As measured, Si0.5Ge0.5 (alloy, amorphous) has an optical gap of 1.43 eV (film, hydrogenated a-Si,Ge:H, about 50 at.% Ge, magnetron sputtered, Tauc plot). DFT-HSE06 gives 2H-Si0.5Ge0.5 (+2.4% uniaxial strain along [11-20], other dimensions held) a calculated Eg of 0.8 eV. DFT-PBE predicts that HfZr2MoO8 (space group P-4m2) has a V/N of 11 Å³ per atom. DFT-PBE predicts that a 2D form of HfS2 (on the lattice of TiS2) has a conduction band minimum below the vacuum level of 5.4 eV. rVV10 predicts that Si2GeSn (space group R3m) (+2.4% uniaxial strain along [1-100]) has a calculated Eg of 0.0 eV. DFT-PBE gives HgNa2O2 (space group I4/mmm, #139) (+1.6% biaxial strain in the (001) plane) an out-of-plane strain normal to (001) of -0.403 %. PET-MAD-S 1.6+D3(BJ) (machine-learned potential) predicts that AsBr4Li (space group R-3m, #166) has a formation enthalpy of -0.7 eV per atom. PET-OMAD-S (machine-learned potential) gives Y2Ga3Al3N8 (space group Pm) a V/N of 12 Å³ per atom. LAK predicts that TiSiC2 (space group Cm) has a calculated smallest valence-to-conduction band gap at the same k-point of 1.478 eV. PET-MAD-S 1.6+D3(BJ) (machine-learned potential) gives HfS6Zr2 (space group P-3m1, #164) a lowest optical phonon frequency at Γ (imaginary shown as negative) of 22.05 cm^-1. Experiment gives FeLaO3 (Pnma) a volume of 12.11 Å³/atom (diffraction). DFT-PBE predicts that rhombohedral FeLaO3 has a V/N of 12 Å³ per atom. PET-OMAD-S (machine-learned potential) gives B3LaO6 (space group C2/c, #15) (+2.4% biaxial strain in the (001) plane, other dimensions held) a strain energy of 6.636 meV/atom and an average in-plane stress (σxx + σyy)/2 (tensile > 0) of 3.163 GPa. DFT-PBE gives CdTe3Zn2 (space group P3m1, #156) a K0 of 40 GPa.